Relaxed structures from a DFT study of Ge on Zr's site in PbZrO3 (Pbam)

They can include metastable forms and reference structures, such as a clean host or a free molecule. Learned potentials proposed many of the starting structures, and made any amorphous part.

A periodic cell (GeO48Pb16Zr15), relaxed in r2SCAN with forces of up to 0.20 eV/Å left:
80
Lattice="-5.9157 0 8.2202 5.9157 0 8.2202 0 11.8259 0" pbc="T T T"
O -0.125 8.934 1.777
O 0.321 2.968 1.912
Ge 1.41 4.513 2.067
Zr -1.386 7.338 2.056
O 0.009 5.78 2.161
O -0.001 0.033 2.389
Pb -1.739 4.418 3.942
Pb 1.161 1.621 3.953
O 1.541 4.2 3.976
O -1.318 1.862 4.1
Pb 1.767 7.337 4.149
O -1.621 7.691 4.106
O 1.322 9.981 4.11
Pb -1.124 10.35 4.231
O 0.033 0.022 5.822
O 2.973 5.883 5.807
O -2.932 5.873 5.881
O 0.084 5.996 6.029
O -2.857 11.746 6
O 3.061 11.753 6.046
Zr 1.427 4.454 6.124
Zr -1.523 1.493 6.153
Zr 4.4 1.491 6.164
Zr -1.419 7.353 6.179
Zr -4.362 10.388 6.18
Zr 1.56 10.392 6.156
O 3.082 3.049 6.324
O -3.198 8.682 6.343
O 0.149 2.861 6.379
O 2.727 8.69 6.387
O -0.25 9.058 6.355
O -2.854 3.018 6.47
O -1.177 1.163 8.225
O 4.732 1.274 8.238
Pb 1.199 1.573 8.167
Pb 4.185 4.377 8.201
O 1.757 4.708 8.197
O 4.15 7.031 8.216
O -1.78 7.064 8.221
Pb 1.773 7.457 8.242
Pb -1.192 10.317 8.214
Pb 4.739 10.267 8.23
O -4.71 10.631 8.217
O 1.183 10.656 8.22
Pb -4.673 1.74 8.281
Pb -1.841 4.402 8.3
Pb -4.179 7.424 8.265
O -4.24 4.628 8.378
O -3.114 8.754 10.032
O 2.857 8.775 10.013
O -0.129 8.922 10.022
O 0.225 2.782 10.061
O 3.209 3.158 10.124
O -2.801 3.127 10.157
Zr 4.359 1.439 10.267
Zr -1.535 1.45 10.281
Zr 1.408 4.471 10.268
Zr -1.439 7.402 10.268
Zr 1.544 10.335 10.284
Zr -4.374 10.369 10.285
O -2.981 0.032 10.436
O 2.901 0.068 10.406
O -0.121 5.814 10.385
O -3.119 5.836 10.524
O 2.928 5.935 10.602
O -0.032 11.784 10.651
Pb -1.865 4.423 12.186
Pb 1.149 1.49 12.281
O -1.291 1.839 12.326
O 1.592 4.111 12.343
O -1.668 7.657 12.311
O 1.345 9.97 12.328
Pb 1.834 7.413 12.427
Pb -1.141 10.386 12.413
O 0.035 0.013 13.994
O 0.063 5.966 14.304
Zr 1.445 4.452 14.381
Zr -1.424 7.351 14.375
O 0.158 2.859 14.634
O -0.239 9.034 14.582

A periodic cell (GeO48Pb16Zr15, charge +2), relaxed in r2SCAN with forces of up to 0.31 eV/Å left:
80
Lattice="-5.9157 0 8.2202 5.9157 0 8.2202 0 11.8259 0" pbc="T T T"
O 0.377 2.693 1.857
O -0.269 9.136 1.901
O -0.099 5.247 2.091
O 0.466 6.624 2.141
O 0.056 11.821 2.514
O 1.792 4.478 3.804
Pb -1.781 4.417 3.918
Pb -1.134 10.388 4.039
Pb 1.193 1.365 4.104
O -1.314 1.848 4.114
O -1.642 7.58 4.138
O 1.351 9.945 4.132
Pb 1.751 7.492 4.189
O 0.042 11.817 5.796
O 3.05 11.781 5.927
Zr -1.51 1.508 6.137
O 3.141 3.071 6.137
Zr 1.447 4.471 6.069
O -2.912 5.833 6.109
O 3.031 5.834 6.061
O 0.081 5.966 6.064
O -2.861 11.783 6.139
Zr 4.432 1.471 6.171
Zr -1.405 7.377 6.216
Zr -4.317 10.358 6.157
Zr 1.579 10.38 6.178
O 0.191 2.853 6.295
O -3.102 8.71 6.263
O 2.815 8.718 6.397
O -2.872 2.996 6.529
O -0.112 8.964 6.471
Pb -4.624 1.452 8.106
Pb 4.197 4.513 8.078
Pb 1.786 7.44 8.119
Pb -1.161 10.43 8.108
O 4.742 1.124 8.224
O -1.096 1.186 8.226
Pb 1.252 1.675 8.178
Pb -1.698 4.48 8.151
O 1.691 4.543 8.165
O 4.228 7.079 8.233
Pb -4.245 7.292 8.197
Pb 4.731 10.278 8.194
O -4.699 10.599 8.225
O 1.222 10.75 8.216
O -1.788 7.05 8.297
O -4.018 4.828 8.621
O 2.833 8.801 10.019
O -0.078 9.007 10.021
O 0.278 2.755 10.127
O -2.774 3.121 10.177
O 3.233 3.153 10.201
Ge -4.416 4.07 10.249
Zr 1.39 4.516 10.236
O -3.194 8.56 10.191
Zr -1.514 1.45 10.268
Zr 4.433 1.489 10.26
O -0.18 5.803 10.308
Zr -1.307 7.536 10.254
Zr 4.412 7.451 10.267
Zr -4.354 10.304 10.273
Zr 1.581 10.417 10.264
O 2.998 0.052 10.449
O -2.927 11.799 10.421
O 2.91 5.937 10.541
O 0.003 11.811 10.688
Pb 1.218 1.53 12.18
O -1.233 1.852 12.322
O -1.669 7.412 12.287
O 1.411 9.979 12.316
O 1.551 4.181 12.364
Pb -1.726 4.29 12.392
Pb -1.105 10.455 12.431
Pb 1.852 7.507 12.47
O 0.06 0.011 14.012
Zr 1.483 4.417 14.362
Zr -1.384 7.354 14.352
O 0.063 5.899 14.457
O -0.156 8.994 14.509
O 0.15 2.878 14.723

A periodic cell (GeO48Pb16Zr15, charge +4), relaxed in r2SCAN with forces of up to 0.25 eV/Å left:
80
Lattice="-5.9157 0 8.2202 5.9157 0 8.2202 0 11.8259 0" pbc="T T T"
O 0.218 2.881 1.822
O -0.341 9.217 1.849
Zr -1.361 7.443 2.089
O 0.054 5.64 2.325
O 0.81 6.863 2.527
O 0.115 0.023 2.573
O 1.849 4.429 3.782
Pb -1.232 10.404 4.01
Pb 1.237 1.406 4.1
O -1.394 1.847 4.112
Pb -1.77 4.49 4.062
O -1.715 7.533 4.119
O 1.361 9.582 4.106
Pb 1.801 7.424 4.561
O 0.1 0.009 5.695
O 0.302 6.211 5.728
O 3.022 5.884 5.88
O 3.047 11.721 5.854
Zr -1.528 1.487 6.136
O 3.112 3.091 6.148
Zr 1.476 4.425 6.095
O -2.723 5.66 6.103
O -2.839 11.72 6.127
Zr 4.406 1.462 6.172
Zr -1.431 7.41 6.2
Zr -4.347 10.354 6.156
Zr 1.504 10.376 6.189
O 0.1 2.948 6.281
O -3.17 8.625 6.3
O 2.683 8.586 6.3
O -0.217 9.032 6.449
O -2.914 2.922 6.577
Pb -4.641 1.485 8.108
O 1.658 4.628 8.132
O -1.109 1.132 8.216
O 4.739 1.101 8.211
Pb -1.73 4.398 8.156
O 4.297 7.165 8.223
Pb -4.182 7.366 8.22
Pb 4.675 10.33 8.19
Pb -1.229 10.391 8.192
O -4.747 10.59 8.215
O 1.28 10.656 8.199
Pb 1.224 1.677 8.266
O -1.748 7.005 8.263
Pb 1.793 7.423 8.307
Pb 4.118 4.457 8.367
O -4.07 4.846 8.63
O -3.092 8.707 9.937
O 3.096 3.012 10.018
O 0.196 2.813 10.087
O -2.85 3.032 10.096
O 2.8 8.664 10.132
O -0.054 8.971 10.055
Zr -1.331 7.54 10.228
Zr -1.529 1.418 10.271
Zr 4.421 1.491 10.285
Ge -4.395 4.073 10.252
Zr 1.38 4.494 10.277
Zr -4.368 10.278 10.26
Zr 1.587 10.414 10.27
O 3.073 5.793 10.354
O -0.098 5.884 10.377
O 3.118 11.744 10.416
O -2.935 11.765 10.473
O 0.067 0.003 10.627
O -1.947 7.475 12.234
Pb 1.178 1.511 12.268
O -1.257 1.821 12.315
Pb 1.811 7.615 12.309
O 1.477 9.994 12.316
O 1.654 4.196 12.36
Pb -1.703 4.287 12.41
Pb -1.203 10.447 12.463
O 0.067 0.023 13.999
O 0.127 5.941 14.331
Zr 1.48 4.413 14.377
Zr -1.325 7.326 14.414
O -0.228 9.028 14.386
O 0.154 2.857 14.642

A periodic cell (GeO48Pb16Zr15, charge -2), relaxed in r2SCAN with forces of up to 0.13 eV/Å left:
80
Lattice="-5.9157 0 8.2202 5.9157 0 8.2202 0 11.8259 0" pbc="T T T"
O -0.131 8.962 1.769
O 0.237 2.419 1.973
Zr -1.441 7.439 2.081
Ge 1.347 4.7 2.155
O -0.143 11.638 2.425
O 0.015 6.141 2.631
Pb 1.181 1.613 3.883
Pb -1.726 4.523 4.014
O -1.404 1.713 4.112
O 1.676 4.107 4.114
Pb 1.676 7.359 4.11
O -1.697 7.895 4.119
O 1.345 10 4.125
Pb -1.219 10.467 4.159
O -2.869 5.896 5.583
O 2.964 5.94 5.868
O 0.026 5.958 5.946
O -0.026 11.78 5.889
O -2.917 11.774 6.043
Zr -1.529 1.488 6.142
Zr 1.429 4.465 6.148
Zr -1.44 7.391 6.14
Zr 1.546 10.397 6.143
O 3.024 11.795 6.062
Zr 4.411 1.488 6.153
Zr -4.388 10.384 6.191
O 0.17 2.845 6.377
O -2.82 3.045 6.395
O -3.221 8.671 6.386
O -0.162 8.972 6.432
O 3.109 3.065 6.453
O 2.793 8.767 6.465
O -3.936 5.019 7.969
Pb 1.23 1.527 8.143
O -1.166 1.141 8.226
O 4.727 1.114 8.21
Pb -1.784 4.407 8.224
Pb 4.173 4.372 8.173
O 1.793 4.772 8.209
O 4.202 7.043 8.24
O -1.79 7.077 8.194
Pb -4.207 7.377 8.22
Pb 1.778 7.464 8.174
Pb -1.182 10.303 8.157
Pb 4.691 10.308 8.235
O -4.736 10.732 8.223
O 1.175 10.698 8.23
Pb -4.692 1.588 8.284
O 3.189 3.107 9.99
O 2.773 8.764 10.001
O -0.167 8.965 9.989
O 0.315 2.717 10.072
O -2.538 3.164 10.1
O -3.101 8.785 10.068
Zr -1.517 1.427 10.261
Zr 4.35 1.433 10.258
Zr 1.421 4.448 10.256
Zr -1.444 7.402 10.27
Zr -4.408 10.349 10.288
Zr 1.492 10.341 10.281
O -3.085 0.118 10.397
O -0.078 5.839 10.37
O 2.872 11.821 10.461
O 2.978 5.899 10.643
O -3.05 6.006 10.685
O -0.048 11.775 10.682
Pb -1.85 4.377 12.114
Pb 1.197 1.465 12.231
O -1.317 1.84 12.334
O 1.625 4.052 12.277
O -1.53 7.751 12.326
O 1.3 9.971 12.345
Pb 1.778 7.404 12.378
Pb -1.16 10.314 12.429
O 0.03 0.031 14.002
O 0.112 6.033 14.239
Zr 1.443 4.45 14.324
Zr -1.425 7.365 14.365
O -0.245 9.08 14.607
O 0.128 2.916 14.695

A periodic cell (GeO48Pb16Zr15, charge -1, atomic moments summing to 0.9 μB), relaxed in r2SCAN with forces of up to 0.21 eV/Å left:
80
Lattice="-5.9157 0 8.2202 5.9157 0 8.2202 0 11.8259 0" pbc="T T T"
O -0.139 8.967 1.797
O 0.236 2.723 1.934
Ge 1.389 4.612 2.102
Zr -1.413 7.388 2.06
O 0.011 5.904 2.281
O -0.053 11.778 2.418
Pb 1.161 1.656 3.896
Pb -1.776 4.479 4.042
O -1.356 1.806 4.109
O 1.599 4.162 4.052
Pb 1.756 7.349 4.117
O -1.63 7.76 4.107
O 1.329 9.997 4.113
Pb -1.149 10.432 4.139
O -2.918 5.891 5.751
O 2.95 5.934 5.831
O -0.014 11.802 5.842
O 0.021 5.95 5.989
O -2.905 11.784 6.021
O 3.035 11.783 6.044
Zr 1.421 4.463 6.142
Zr 1.549 10.398 6.143
Zr -1.524 1.489 6.151
Zr 4.399 1.49 6.153
Zr -1.423 7.384 6.165
Zr -4.366 10.386 6.185
O 0.162 2.85 6.38
O -2.83 3.048 6.433
O 3.103 3.068 6.394
O -3.197 8.684 6.352
O 2.77 8.747 6.435
O -0.182 9.001 6.429
O -1.156 1.149 8.221
O 4.737 1.158 8.221
Pb 1.228 1.558 8.164
Pb 4.169 4.385 8.189
O -4.117 4.85 8.198
O 1.773 4.752 8.209
O 4.172 7.042 8.221
O -1.805 7.06 8.212
Pb -4.197 7.389 8.245
Pb 1.766 7.471 8.195
Pb -1.175 10.307 8.187
Pb 4.71 10.301 8.223
O -4.727 10.69 8.219
O 1.184 10.697 8.224
Pb -4.696 1.65 8.287
Pb -1.822 4.392 8.261
O 3.182 3.131 10.037
O -3.106 8.771 10.044
O 2.822 8.763 10
O -0.137 8.946 9.998
O 0.286 2.746 10.075
O -2.613 3.142 10.123
Zr -1.51 1.431 10.264
Zr 4.359 1.472 10.26
Zr 1.414 4.463 10.266
Zr -1.435 7.404 10.268
Zr 1.536 10.342 10.281
Zr -4.379 10.357 10.279
O 2.904 0.033 10.437
O -3.028 0.079 10.412
O -0.102 5.829 10.391
O -3.081 5.947 10.621
O 2.954 5.917 10.636
O -0.014 11.782 10.67
Pb -1.859 4.383 12.135
Pb 1.184 1.483 12.253
O -1.3 1.835 12.332
O 1.619 4.082 12.317
O -1.628 7.724 12.317
O 1.333 9.979 12.334
Pb 1.809 7.414 12.417
Pb -1.141 10.353 12.428
O 0.031 0.021 14.002
O 0.079 6.005 14.253
Zr 1.426 4.451 14.372
Zr -1.429 7.369 14.369
O -0.239 9.063 14.577
O 0.135 2.885 14.685

A periodic cell (GeO48Pb16Zr15, charge +1, atomic moments summing to 0.7 μB), relaxed in r2SCAN with forces of up to 0.34 eV/Å left:
80
Lattice="-5.9157 0 8.2202 5.9157 0 8.2202 0 11.8259 0" pbc="T T T"
O 0.42 2.775 1.863
O -0.292 9.181 1.887
Zr -1.453 1.514 2.054
O -0.137 5.37 2.138
O 0.464 6.727 2.105
O 0.082 0.03 2.476
O 1.672 4.094 4.032
Pb -1.792 4.424 4.022
Pb -1.131 10.394 4.013
Pb 1.229 1.48 4.064
O -1.249 1.861 4.118
O -1.599 7.67 4.13
O 1.35 9.921 4.121
Pb 1.759 7.525 4.168
O 0.02 11.775 5.823
O -2.96 5.91 5.898
O 3.011 5.831 5.993
O 3.067 11.759 5.967
Zr -1.476 1.486 6.146
Zr 1.426 4.455 6.119
O 0.015 5.905 6.071
O -2.884 11.81 6.108
Zr 4.433 1.46 6.185
Zr -4.448 4.413 6.197
Zr -1.403 7.376 6.205
Zr -4.309 10.361 6.152
Zr 1.568 10.391 6.17
O 3.174 3.064 6.256
O -3.092 8.727 6.301
O 0.212 2.811 6.4
O -2.781 3.046 6.434
O 2.806 8.717 6.395
O -0.094 8.934 6.487
Pb -1.148 10.413 8.103
O -1.108 1.152 8.232
O 4.787 1.166 8.235
Pb -4.613 1.514 8.176
Pb 1.269 1.648 8.218
Pb -1.716 4.396 8.212
Pb 4.176 4.463 8.167
O 1.75 4.583 8.22
O 4.224 7.052 8.225
Pb -4.239 7.292 8.186
Pb 1.776 7.47 8.152
Pb 4.716 10.287 8.197
O -4.695 10.618 8.215
O 1.223 10.741 8.218
O -4.126 4.719 8.331
O -1.824 7.005 8.28
O 2.854 8.832 9.931
O -0.071 8.984 9.997
O 0.264 2.768 10.106
O -2.746 3.08 10.078
O 3.257 3.167 10.17
Zr -1.316 7.522 10.242
O -3.203 8.571 10.159
Zr -1.493 1.424 10.273
Ge -4.349 4.201 10.264
Zr 1.39 4.511 10.281
O -0.18 5.809 10.334
Zr 4.399 7.453 10.281
Zr -4.364 10.324 10.257
Zr 1.593 10.422 10.28
O 3.031 0.057 10.434
O -2.933 11.803 10.405
O 2.877 5.987 10.603
O 0.017 11.808 10.68
Pb 1.201 1.55 12.27
O -1.273 1.856 12.329
O -1.684 7.489 12.276
O 1.419 10 12.311
O 1.596 4.126 12.353
Pb -1.814 4.289 12.415
Pb -1.092 10.412 12.449
Pb 1.816 7.391 12.513
O 0.049 11.819 13.991
O 0.062 5.914 14.316
Zr -1.405 7.339 14.358
O -0.168 8.992 14.497
O 0.202 2.816 14.626

A periodic cell (GeO48Pb16Zr15, charge +3, atomic moments summing to 0.9 μB), relaxed in r2SCAN with forces of up to 0.31 eV/Å left:
80
Lattice="-5.9157 0 8.2202 5.9157 0 8.2202 0 11.8259 0" pbc="T T T"
O 0.377 2.699 1.854
O -0.28 9.141 1.901
O -0.036 5.293 2.098
O 0.464 6.578 2.147
O 0.057 0.004 2.514
O 1.808 4.447 3.788
Pb -1.837 4.396 3.948
Pb 1.215 1.365 4.092
O -1.333 1.855 4.114
O -1.674 7.615 4.139
O 1.362 9.934 4.13
Pb -1.153 10.395 4.059
Pb 1.803 7.563 4.221
O 0.068 0.016 5.771
O 3.067 11.759 5.943
O 3.057 5.816 6.034
Zr -1.5 1.499 6.139
Zr 1.45 4.472 6.054
O -2.875 5.81 6.089
O 0.12 6.008 6.068
O -2.836 11.75 6.132
Zr 4.433 1.468 6.168
O 3.133 3.065 6.169
Zr -4.432 4.41 6.164
Zr -1.397 7.378 6.19
Zr -4.326 10.364 6.151
Zr 1.56 10.398 6.189
O 0.178 2.879 6.3
O -3.167 8.654 6.327
O 2.756 8.667 6.333
O -2.861 2.99 6.524
O -0.158 9.004 6.454
Pb -4.628 1.448 8.105
Pb -1.664 4.476 8.133
Pb 4.143 4.486 8.083
Pb 1.736 7.411 8.089
Pb -1.186 10.414 8.131
O 4.748 1.127 8.225
O -1.088 1.16 8.227
Pb 1.249 1.666 8.173
O 1.696 4.58 8.162
O 4.219 7.081 8.235
Pb -4.178 7.328 8.184
Pb 4.726 10.309 8.188
O -4.708 10.602 8.226
O 1.206 10.747 8.219
O -1.792 7.048 8.292
O -4.007 4.804 8.623
O 2.798 8.81 9.995
O -0.082 9.005 10.037
O 0.284 2.753 10.122
O -2.717 3.099 10.154
O 3.23 3.159 10.175
Ge -4.337 4.006 10.241
Zr 1.392 4.512 10.232
O -3.203 8.565 10.171
Zr -1.488 1.415 10.274
Zr 4.423 1.488 10.263
O -0.179 5.808 10.327
Zr -1.305 7.536 10.258
Zr 4.334 7.518 10.265
Zr -4.365 10.31 10.272
Zr 1.562 10.435 10.275
O 2.994 0.054 10.437
O -2.93 11.796 10.421
O 2.908 5.942 10.54
O 0.007 11.805 10.71
Pb 1.227 1.538 12.203
O -1.232 1.854 12.327
O -1.698 7.456 12.292
O 1.434 9.97 12.323
O 1.598 4.173 12.371
Pb -1.69 4.283 12.391
Pb 1.797 7.491 12.489
Pb -1.141 10.428 12.462
O 0.071 0.012 14.012
O 0.116 5.943 14.439
Zr -1.367 7.342 14.38
O -0.191 9.022 14.497
O 0.148 2.877 14.714

A periodic cell (GeO48Pb16Zr15, charge +4), relaxed in r2SCAN with forces of up to 0.11 eV/Å left:
80
Lattice="-5.9157 0 8.2202 5.9157 0 8.2202 0 11.8259 0" pbc="T T T"
O 0.072 2.978 1.773
O -0.135 8.969 1.854
Ge 1.284 4.288 2.023
Zr -1.327 7.256 2.058
O 0.257 5.868 2.151
O 0.133 0.066 2.376
O 1.457 4.166 3.927
Pb 1.684 7.231 3.969
O -1.395 1.817 4.128
O -1.525 7.628 4.107
O 1.271 9.998 4.145
Pb -1.123 10.226 4.13
Pb -1.759 4.353 4.218
Pb 1.125 1.359 4.252
O 3.059 5.827 5.552
O -0.103 11.793 5.896
O -3.214 0.15 6.008
O -2.986 5.922 6.021
O 0.037 5.93 6.026
O 2.779 0.142 6.079
Zr -1.617 1.432 6.184
Zr 4.353 1.437 6.191
O 3.13 3.143 6.158
Zr 1.343 4.431 6.224
Zr -1.417 7.36 6.185
Zr -4.401 10.277 6.177
Zr 1.564 10.293 6.186
O 0.169 2.805 6.378
O -2.752 3.144 6.408
O -3.042 8.841 6.373
O -0.154 8.988 6.412
O 2.835 8.731 6.486
Pb -1.214 10.283 8.12
O 4.726 1.177 8.179
Pb 1.214 1.454 8.172
O 1.783 4.763 8.183
O 4.178 6.984 8.208
Pb -4.201 7.37 8.185
O -4.663 10.725 8.245
O -1.329 1.192 8.283
Pb -4.679 1.552 8.291
Pb -1.837 4.393 8.286
Pb 4.205 4.393 8.288
O -1.681 7.119 8.29
Pb 1.772 7.4 8.278
Pb 4.748 10.235 8.301
O 1.19 10.687 8.257
O -4.195 4.662 8.444
O 0.072 2.905 10.004
O 3.052 3.005 10.034
O -3.216 8.559 10.123
O 2.824 8.675 10.091
O -0.267 9.2 10.114
O -2.969 3.097 10.248
Zr 1.669 10.347 10.249
Zr -1.467 1.525 10.286
Zr 4.409 1.47 10.292
Zr 1.445 4.422 10.292
Zr -1.342 7.402 10.277
Zr -4.343 10.293 10.31
O 0.249 6.12 10.442
O 3.05 11.782 10.407
O 3.101 5.809 10.574
O 0.068 0.116 10.734
O -2.602 11.493 10.836
O -2.581 5.811 10.925
Pb -0.993 10.366 11.982
O -1.31 2.25 12.337
Pb -2.245 4.203 12.325
Pb 1.825 7.312 12.25
O 1.26 9.937 12.306
O 1.637 4.14 12.37
O -1.475 8.249 12.372
Pb 1.309 1.527 12.456
O -0.353 11.637 13.691
O -0.034 5.866 14.257
Zr 1.392 4.436 14.414
Zr -1.396 7.416 14.381
O 0.303 2.65 14.594
O -0.054 8.885 14.821

A periodic cell (GeO48Pb16Zr15, charge +4), relaxed in r2SCAN with forces of up to 0.21 eV/Å left:
80
Lattice="-5.9157 0 8.2202 5.9157 0 8.2202 0 11.8259 0" pbc="T T T"
O 0.125 3.045 1.694
O -0.211 9.043 1.927
Zr -1.472 1.52 2.091
Zr -1.249 7.208 2.081
O 0.274 5.772 2.279
O 0.362 0.328 2.644
O 1.584 3.618 3.988
Pb 1.734 7.356 3.952
O -1.573 7.617 4.126
O 1.337 9.948 4.108
Pb -1.177 10.19 4.057
O -1.265 1.926 4.169
Pb -1.743 4.378 4.209
Pb 1.043 1.468 4.435
O 2.651 0.386 5.64
O 2.774 5.861 5.617
O -0.082 11.8 5.738
O -3.114 0.116 6.042
O -3.174 6.064 6.004
O -0.168 5.753 6.058
Zr 1.517 10.292 6.135
Zr -1.629 1.448 6.234
Zr 4.426 1.491 6.233
Zr -1.446 7.367 6.209
Zr -4.403 10.328 6.182
O 0.341 2.643 6.294
O 3.273 3.273 6.277
Zr 1.349 4.455 6.312
O -2.74 3.175 6.385
O 2.891 8.793 6.399
O -0.101 8.966 6.406
O -3.012 8.878 6.462
O -1.184 1.176 8.233
O 4.622 1.169 8.232
O 1.73 4.689 8.238
O 4.282 7.048 8.209
Pb -4.156 7.426 8.168
Pb -1.171 10.311 8.225
O 1.272 10.72 8.211
Pb 1.24 1.51 8.322
O -1.782 7.018 8.286
Pb 4.712 10.109 8.276
O -4.77 10.646 8.275
Pb -4.614 1.58 8.35
Pb -1.809 4.423 8.351
Pb 4.316 4.356 8.382
O -4.213 4.74 8.385
Pb 1.855 7.424 8.393
O -3.034 2.914 9.932
O 0.106 2.908 9.988
O 3.113 3.021 10.118
O -3.172 8.621 10.101
O 2.826 8.705 10.104
O -0.151 9.021 10.064
Zr -1.526 1.53 10.28
Ge -4.43 4.264 10.26
Zr 1.429 4.422 10.341
Zr -1.324 7.405 10.295
Zr -4.276 10.358 10.31
Zr 1.634 10.407 10.3
O 0.125 5.998 10.432
O 3.061 5.883 10.502
O -2.727 11.681 10.458
O 3.185 11.734 10.473
O 0.094 0.106 10.681
O -2.878 5.413 10.859
Pb 1.847 7.42 12.2
Pb -1.158 10.372 12.186
O -1.323 2.292 12.303
O -1.682 7.671 12.296
O 1.392 10.018 12.336
O 1.681 4.123 12.384
Pb 1.238 1.496 12.46
Pb -1.988 4.358 12.632
O -0.409 5.5 13.925
O -0.169 11.805 13.931
Zr -1.457 7.388 14.32
Zr 1.4 4.441 14.419
O 0.256 2.721 14.639
O -0.065 8.816 14.594

A periodic cell (GeO48Pb16Zr15, charge +2), relaxed in r2SCAN with forces of up to 0.24 eV/Å left:
80
Lattice="-5.9157 0 8.2202 5.9157 0 8.2202 0 11.8259 0" pbc="T T T"
O -0.079 8.886 1.751
O 0.332 2.947 1.97
Zr -1.448 7.416 2.027
Ge 1.21 4.584 2.137
O -0.161 5.752 2.235
O -0.002 11.82 2.379
O 1.542 4.171 3.962
Pb -1.758 4.502 3.955
Pb 1.2 1.67 4.072
O -1.682 7.7 4.092
O 1.322 9.968 4.093
O -1.338 1.853 4.151
Pb -1.112 10.452 4.161
Pb 1.731 7.403 4.268
O 2.925 5.899 5.809
O -3.06 5.97 5.788
O -0.017 11.782 5.823
O 0.011 5.931 5.959
O 3.023 11.819 6.039
O -2.923 0.118 6.098
Zr 1.417 4.468 6.14
Zr -1.444 7.372 6.126
Zr 1.579 10.392 6.146
Zr -1.437 1.562 6.231
O 3.208 3.12 6.201
Zr -4.282 10.437 6.168
O 0.333 2.733 6.282
O 2.775 8.687 6.287
O -0.146 8.939 6.401
O -3.072 8.773 6.487
O -2.517 3.345 6.815
O -1 1.076 8.218
O 4.774 1.343 8.246
Pb 1.38 1.496 8.17
Pb 4.211 4.413 8.171
O 1.766 4.621 8.181
O -1.861 6.734 8.169
O 4.154 6.987 8.2
Pb 1.736 7.468 8.213
Pb -4.33 7.618 8.202
Pb -1.139 10.348 8.18
Pb 4.812 10.331 8.175
O -4.668 10.599 8.223
O 1.247 10.653 8.21
Pb -4.6 1.76 8.336
O -4.376 4.584 8.418
Pb -2.123 4.635 8.636
O -3.037 8.732 9.943
O -2.537 3.073 9.979
O -0.027 8.734 9.966
O 2.882 8.778 9.951
O 0.409 2.593 10.119
O 3.232 3.196 10.139
O -0.401 5.487 10.05
Zr 1.401 4.395 10.229
Zr -1.386 1.36 10.265
Zr 4.394 1.494 10.296
Zr -1.467 7.418 10.264
Zr -4.341 10.398 10.285
Zr 1.607 10.358 10.286
O -2.939 0.022 10.402
O 2.937 0.088 10.365
O -3.211 5.729 10.429
O 2.777 5.981 10.598
O -0.059 11.591 10.622
Pb 1.24 1.609 12.331
O -1.22 1.76 12.313
Pb -1.881 4.395 12.273
O -1.607 7.487 12.264
O 1.445 9.984 12.341
O 1.589 4.07 12.354
Pb 1.786 7.431 12.37
Pb -1.1 10.382 12.438
O -0.036 11.704 14.074
O -0.052 5.806 14.317
Zr -1.46 1.489 14.385
Zr 1.442 4.49 14.395
Zr -1.415 7.347 14.377
O 0.37 2.714 14.534
O -0.12 8.911 14.616

A periodic cell (GeO48Pb16Zr15, charge +2), relaxed in r2SCAN with forces of up to 0.22 eV/Å left:
80
Lattice="-5.9157 0 8.2202 5.9157 0 8.2202 0 11.8259 0" pbc="T T T"
O -0.114 8.947 1.845
O 0.398 2.847 1.877
Zr -1.353 7.269 2.035
O 0.026 5.652 2.19
O -0.053 0.056 2.443
Pb 1.031 1.558 3.723
O -1.263 1.933 4.043
O 1.567 3.7 4.046
Pb -1.739 4.443 4.003
Pb 1.729 7.277 4.145
O -1.603 7.685 4.088
O 1.301 9.939 4.109
Pb -1.187 10.185 4.149
O 0.404 0.386 5.535
O 2.961 5.822 5.735
O -2.907 5.861 5.89
O 0.098 5.971 5.936
O -2.7 11.666 5.993
Zr -1.493 1.525 6.13
Zr 1.595 10.368 6.117
O 3.195 11.634 6.075
Zr 4.388 1.477 6.164
Zr 1.438 4.396 6.193
Zr -1.392 7.343 6.173
Zr -4.304 10.401 6.17
O -3.202 8.642 6.317
O -0.303 9.155 6.299
O -2.859 2.975 6.383
O 3.035 2.964 6.436
O 2.745 8.699 6.402
O 0.02 2.974 6.565
O -1.24 1.085 8.205
O 4.759 1.228 8.238
Pb 1.197 1.534 8.182
Pb -4.653 1.63 8.17
Pb -1.755 4.381 8.221
Pb 4.197 4.369 8.219
O 1.766 4.746 8.211
O 4.181 7.013 8.209
O -1.781 7.059 8.215
Pb -4.168 7.433 8.184
Pb -1.231 10.281 8.237
Pb 4.723 10.254 8.151
O -4.649 10.632 8.233
O 1.127 10.687 8.154
O -4.249 4.63 8.331
Pb 1.787 7.452 8.284
O -3.071 8.804 10.035
O -0.081 8.849 9.996
O 2.877 8.79 9.993
O 0.174 2.776 10.068
O 3.179 3.148 10.074
O -2.79 3.171 10.076
Zr 4.253 1.427 10.212
Ge -4.437 4.408 10.191
O 2.819 0.08 10.348
Zr -1.545 1.471 10.275
Zr 1.401 4.466 10.276
Zr -1.426 7.396 10.274
Zr -4.412 10.305 10.305
Zr 1.502 10.316 10.26
O -0.154 5.78 10.383
O 2.931 5.945 10.576
O -0.164 11.717 10.573
O -3.191 5.745 10.66
O -3.292 0.341 10.77
Pb -1.804 4.394 12.163
Pb 1.129 1.556 12.31
O -1.281 1.812 12.331
O 1.589 4.108 12.332
O -1.67 7.64 12.301
O 1.385 10.002 12.312
Pb 1.824 7.438 12.415
Pb -1.149 10.373 12.488
O 0.114 0.025 14.034
O 0.075 5.978 14.277
Zr -1.435 7.34 14.348
Zr 1.433 4.458 14.383
O 0.152 2.845 14.598
O -0.223 9.025 14.556
